Calculated properties

K5Na(S2O6)2Cl2 (P4/mnc) was studied in DFT-r2SCAN, where its theoretical band gap equals 6.26 eV.
Ga2Se2S (Cc) was studied in DFT-r2SCAN, where its theoretical band gap equals 2.04 eV.
Within DFT-r2SCAN, orthorhombic Lu5 O12 Y3 (I212121, #24) is found to have a theoretical band gap of 4.36 eV.
Within DFT-r2SCAN, double perovskite barium dysprosium niobate (remark: 4f levels left out) is found to have a theoretical band gap of 3.53 eV.
Within DFT-r2SCAN, orthorhombic B2 C1 Lu1 (Pbam, #55) is found to have a theoretical band gap of 0.00 eV.
EuRu2As2 (I4/mmm) was studied in DFT-r2SCAN, where its theoretical band gap equals 0.00 eV.
Within DFT-r2SCAN, BaMgB2O5 (P21/c) is found to have a theoretical band gap of 5.35 eV.
Within r2SCAN+rVV10, rhombohedral Cu1 Sc1 Te2 (R3m, #160) is found to have a theoretical band gap of 0.17 eV.
trigonal lanthanum dioxymonocyanamide (P-3m1, #164) was studied in DFT-r2SCAN, where its theoretical band gap equals 4.07 eV.
Within DFT-r2SCAN, monoclinic As2 O7 Sr1 Zn1 (P21/c, #14) is found to have a theoretical band gap of 3.79 eV.
hexagonal S2 Se4 W3 (P-6m2, #187) was studied in r2SCAN+rVV10, where its theoretical band gap equals 0.75 eV.
cubic Pd1 Sb1 Se1 (P213, #198) was studied in DFT-r2SCAN, where its theoretical band gap equals 0.00 eV. As measured, Pd1 Sb1 Se1 (phase not stated) has a band gap of 0 eV (a metal, no gap).
Within DFT-r2SCAN, Ba3Y2WO9 (P-3m1) is found to have a theoretical band gap of 2.94 eV.
rhombohedral bismuth indate (R3c, #161) was studied in DFT-r2SCAN, where its theoretical band gap equals 3.54 eV.
hexagonal Mo1 Se4 Te2 W2 (P-6m2, #187) was studied in r2SCAN+rVV10, where its theoretical band gap equals 0.88 eV.
Within DFT-r2SCAN, orthorhombic Bi2 O1 S2 (Cmc21, #36) is found to have a theoretical band gap of 1.72 eV. In experiments on Bi2 O1 S2 (tetragonal layered, CeOBiS2 type, P4/nmm), the band gap is 0.99 eV (powder, diffuse reflectance).
Within r2SCAN+rVV10, tetragonal Ag2 Mg1 Si1 Te4 (I-42m, #121) is found to have a theoretical band gap of 0.99 eV.
trigonal Ba1 O6 Pt1 Ru1 (P312, #149) was studied in DFT-r2SCAN, where its theoretical band gap equals 0.00 eV.
Within DFT-r2SCAN, trigonal N3 Sc1 Y2 (P-3m1, #164) is found to have a theoretical band gap of 0.46 eV.
Within DFT-r2SCAN, tetragonal neodymium oxychloride (P4/nmm, #129) (remark: 4f levels left out) is found to have a theoretical band gap of 5.19 eV. Measurements on NdOCl (P4/nmm) find a band gap of 4.57 eV (nanostructure).
Within DFT-r2SCAN, KNaSmTaO5 (P4/nmm) (remark: 4f levels left out) is found to have a theoretical band gap of 4.05 eV.
Within r2SCAN+U+rVV10, orthorhombic trivanadium heptoxide (Pmmn, #59) is found to have a theoretical band gap of 0.94 eV.
Within DFT-r2SCAN, tetragonal hafnium titanate (I-4m2, #119) is found to have a theoretical band gap of 2.63 eV. In experiments on HfTiO4 (orthorhombic, Pbcn), the optical gap is 3.42 eV (film, annealed, indirect allowed transition, XPS Hf:Ti 0.38:0.62, optical absorption).
alpha-magnesium sesquicarbide was studied in DFT-r2SCAN, where its theoretical band gap equals 1.98 eV.
Within DFT-r2SCAN, scheelite-type neodymium(III) arsenate (remark: 4f levels left out) is found to have a theoretical band gap of 5.01 eV.
Within r2SCAN+rVV10, orthorhombic In1 K2 Na1 P2 (Ibam, #72) is found to have a theoretical band gap of 1.60 eV.
Within DFT-r2SCAN, rhombohedral Bi6 Mo1 O12 (R-3, #148) is found to have a theoretical band gap of 2.02 eV.
Within DFT-r2SCAN, monoclinic Ba3 Cu2 Ho2 O10 Pt1 (C2/m, #12) (remark: 4f levels left out) is found to have a theoretical band gap of 1.47 eV.
Within DFT-r2SCAN, orthorhombic Ag2 Ge1 S4 Sr1 (I222, #23) is found to have a theoretical band gap of 0.85 eV. As measured, Ag2 Ge1 S4 Sr1 (tetragonal) has a band gap of 1.73 eV.
rhombohedral Ba3 Ir1 Na1 O6 (R-3c, #167) was studied in DFT-r2SCAN, where its theoretical band gap equals 0.28 eV.
cubic Al1 Cr5 Se8 (F-43m, #216) was studied in DFT-r2SCAN, where its theoretical band gap equals 0.46 eV.
Within DFT-r2SCAN, orthorhombic divanadium carbide is found to have a theoretical band gap of 0.00 eV. In experiments on VC0.5 (alloy, orthorhombic, Pbcn), the band gap is 0 eV (a metal, no gap).